1. cubic TiH<sub>2</sub>: DFT (r2SCAN) length of lattice vector a 4.404 Å; vs measured: a = 4.432 Å (diffraction)
2. cubic CuF (F-43m): r²SCAN0 length of lattice vector a 4.796 Å